First-principles data

r2SCAN meta-GGA predicts that a Ge dopant on a Li site (Ge_Li) in ferroelectric LiNbO₃ in R3c (1 out of 8) has a substitution energy of 5.1 eV.

r2SCAN+D3(BJ) gives monoclinic Sc₂TeSeCl₂ in C2/c a volume per atom of 27 A^3/atom.

SOGGA predicts that tetragonal YBiV₂O₈ (100) in I4̄m2 (3.6 Å thin film) has a computed bandgap of 3.3 eV. In the lab, bulk Bi0.5Y0.5VO4 (alloy, I41/amd) shows a band gap of 2.7 eV (diffuse reflectance onset).

BEEF-vdW predicts that orthorhombic U₃Ga₅ in Cmmm has a DOS near EF (about ±0.4 eV) of 1.743 states/eV per atom, a GH of 50.35 GPa, a VRH Young's modulus of 129.6 GPa and a ν_VRH of 0.287.

DFT-LDA predicts that tetragonal SrIr₂As₂ in I4/mmm has a DOS near EF (about ±0.2 eV) of 0.426 states/eV per atom.

PET-MAD-S 1.6 (machine-learned potential) predicts that a neutral W monovacancy (V_W) (next to 6 N) in trigonal TaW₂CN₂ in P3m1 (24-site supercell, all Δμ = 0 relative to the elemental phases) has a formation energy E_f of -1.0 eV.

HSE06 hybrid DFT predicts that a neutral Ca vacancy in CaLaAl2Si2 in P-3m1 (24-atom cell) has a DOS near EF (about ±0.4 eV) of 0.366 states/eV per atom.

r2SCAN meta-GGA gives a Re dopant on a W site (Re_W) in monoclinic WAlO₄ in C2/m (1 out of 6) a net spin magnetic moment per cell of 1 μ_B and a maximum local spin moment of 0.453 μ_B.

GGA-PBEsol gives a substitutional Ni atom (Ni_Sn) in α-Sn (1 out of 32) (remark: doubtful) a substitution energy of 1.3 eV.

r2SCAN meta-GGA gives orthorhombic Na₂AgCl₃ (010) in Immm (11.1 Å thin film) an electron affinity of 2.4 eV.

r2SCAN+D3(BJ)-ATM+SOC gives the (110) surface of Ag9Cu in P4/m (18.0 Å film) a WF of 4.0 eV.

r2SCAN meta-GGA gives monoclinic Co₃Ni₈ (100) in C2/m (7.5 Å thin film) a DOS near EF (about ±0.2 eV) of 1.035 states/eV per atom, a spin polarisation near the Fermi level of -69.72 % and a maximum local spin moment of 2.102 μ_B.

GGA-PBEsol gives Na substituting for Li in LiBaSb in P63/mmc (1 in 8) a substitution energy of 0.5 eV.

r2SCAN meta-GGA gives Fe4Pt4Ni in I4/mmm a DOS near EF (about ±0.2 eV) of 0.750 states/eV per atom, a spin polarisation near the Fermi level of -62.08 %, an elastic stiffness c11 of 205.3 GPa, an elastic stiffness c12 of 259.1 GPa, an elastic stiffness c13 of 182.0 GPa and an elastic stiffness c33 of 238.6 GPa.

r2SCAN+rVV10 predicts that a neutral lattice vacancy (V_P) (site 1 of 4) in orthorhombic P in Amm2 (cell size N_atoms = 24) (remark: doubtful: the moment doesn't fit the electron count, so bands are partly filled on this k-mesh) has a computed largest spacing between adjacent energy levels near the Fermi level of 1.285 eV and a computed energy of the lowest unoccupied state relative to the highest occupied state of 0.000 eV. As measured, undoped P (black phosphorus, Cmce) has a band gap of 0.3 eV (bulk).

r2SCAN-L predicts that a 2D slab of monoclinic Hf₂TaSe₆ in C2/m (2-layer stack) has a DOS near EF (about ±0.2 eV) of 0.333 states/eV per atom.

r2SCAN meta-GGA gives neutral Ti on the Hf site (Ti_Hf) in tetragonal HfTiNi₂Cu₂In₂ in P4̄m2 (cell size N_atoms = 32) a mean outward relaxation of the nearest neighbours around the defect of -0.045 Å and a maximum atomic displacement in the host lattice of 0.050 Å.

r2SCAN meta-GGA gives Al2PAs in Pca21 a volume per atom of 20 A^3/atom.

HSE06 hybrid DFT gives monoclinic Au₉Sn (010) in C2/m (6.2 Å thin film) a WF of 4.8 eV.

SevenNet-0+D3(BJ) (machine-learned potential) predicts that a neutral O monovacancy (V_O) (next to 1 Ti) in trigonal Pb₃Zr₂TiO₉ in P3m1 (30-site supercell, all Δμ = 0 relative to the elemental phases) has a formation energy E_f of 4.7 eV.

mBEEF predicts that a 2D slab of rhombohedral MnGeTe₃ in R3̄ (2-layer stack) has a magnetization M of 0.8 μ_B/atom.

HSE06 hybrid DFT gives hexagonal Au₂Bi₃ (0001) in P6₃/mmc (13.3 Å thin film) (remark: doubtful: it includes the strain energy of another functional's geometry) a surface energy γ of 0.5 J/m².

r2SCAN meta-GGA gives a neutral interstitial H atom (Hᵢ) in orthorhombic InGa₃Al₂N₆ in C222 (cell size N_atoms = 24) a maximum atomic displacement in the host lattice of 0.487 Å.

HSE06 hybrid DFT predicts that orthorhombic LaYNiCu (110) in Amm2 (8.5 Å thin film) has a computed bandgap of 0.0 eV.

HSE06 hybrid DFT predicts that a Sb dopant on a Se site (Sb_Se) in a sheet of WMoS₃Se (1 out of 6) (remark: doubtful: the cell isn't fully relaxed) has a computed largest spacing between adjacent energy levels near the Fermi level of 1.900 eV and a computed energy of the lowest unoccupied state relative to the highest occupied state of 0.000 eV.

PBE0 gives Cu2CdGeSe2Te2 in C2 (remark: doubtful) a computed largest spacing between adjacent energy levels near the Fermi level of 1.370 eV.

GGA-PBEsol predicts that a Nb dopant on a W site (Nb_W) in tetragonal WVO₄ in P4̄2₁m (dopant: Nb, 25%) has a DOS near EF (about ±0.4 eV) of 0.401 states/eV per atom, a spin polarisation near the Fermi level of 10.36 % and a maximum local spin moment of 1.226 μ_B.

r2SCAN meta-GGA predicts that a Ta dopant on a vanadium site (Ta_V) in orthorhombic NbVO₅ in Pnma (1 out of 4) has a lattice parameter a of 11.99 Å, a unit-cell parameter b of 5.596 Å, a c lattice constant of 7.016 Å, a mean distance between the dopant and its 4 nearest neighbours of 1.832 Å and a change in cell volume per atom of 1.966 %.

LAK gives a Pb dopant on a Pt site (Pb_Pt) in hexagonal Pt₂B in P6₃/mmc (1 out of 16) (remark: doubtful: it includes the strain energy of another functional's geometry) a substitution energy of 0.9 eV.

WC gives thortveitite-type Sc2Ge2O7 in C2/m a computed largest spacing between adjacent energy levels near the Fermi level of 4.381 eV and a computed energy of the lowest unoccupied state relative to the highest occupied state of 4.381 eV.

GGA-PBEsol predicts that neutral U on the Pt site (U_Pt) (next to 3 Al and 6 U) in hexagonal UPtAl in P6̄2m (cell size N_atoms = 27) has a DOS near EF (about ±0.4 eV) of 1.724 states/eV per atom, a spin polarisation near the Fermi level of 38.93 %, a net spin magnetic moment per cell of 11.33 μ_B and a maximum local spin moment of 1.536 μ_B.

HSE06 hybrid DFT predicts that tetragonal Y₂Rh₂Au (100) in P4/mbm (3.6 Å thin film) (remark: doubtful: it includes the strain energy of another functional's geometry) has a surface energy γ of 1.3 J/m².